Computed values

[GGA-PBE] Al2GaIn4P7 (R3m, no. 160), 2 GPa: hole effective mass (harmonic mean over directions) = 0.232 m₀
[GGA-PBEsol] Al2BiLaO6 (I-42m, no. 121), 1.5 GPa: electron effective mass m* = 0.30 m₀
[r²SCAN] GeO4Sn (Cmmm, no. 65), uniaxial strain ε = +1.5% along [010]: volume per atom = 11 Å^3/atom
[GGA-PBE] germanium(II) sulfide (GeS), freestanding sheet, both in-plane lattice constants changed by -0.75%: ionization potential = 5.0 eV
[HSE06@PBE] CsS3Ta (P63mc, no. 186), biaxial ε∥ = +1%, (0001) plane: computed min. direct gap = 1.320 eV
[PET-OMat-S+D3(BJ) (machine-learned potential)] WMo3S4Se4 (P3m1), -1.2% biaxial strain in the (0001) plane: energy difference ΔE with respect to the unstrained lattice = 4.116 meV atom⁻¹, average of the two in-plane principal stresses (tension taken as positive) = -3.001 GPa
[HSE06@PBE] AgClSeSr (P4/nmm, no. 129): computed min. direct gap = 1.970 eV
[GGA-PBE] Ca2PbZrO6 (Fm-3m) (remark: doubtful: it includes the strain energy of another functional's geometry): formation energy = -2.3 eV/atom
[GGA-PBEsol] orthorhombic Ag3Sn, biaxial ε∥ = -0.8%, (001) plane: maximum first-shell bond length around silver = 3.020 Å
[r²SCAN] C2Nb2Sr (P2/m, no. 10): shortest bond length from C to its first coordination sphere = 2.004 Å, maximum first-shell bond length around carbon = 2.173 Å
[DFT-LDA] Ga2S3 (R-3c): volume per atom = 18 Å^3/atom; vs experimental value: Ga2S3 (Cc): volume = 21.34 Å³/atom (294 K, diffraction)
[r²SCAN] Ni (Fm-3m), spins ferromagnetic: total magnetic moment per atom = 0.7 μ_B/atom; vs experimental value: Ni (fcc, Fm-3m): saturation moment per atom = 0.61 μB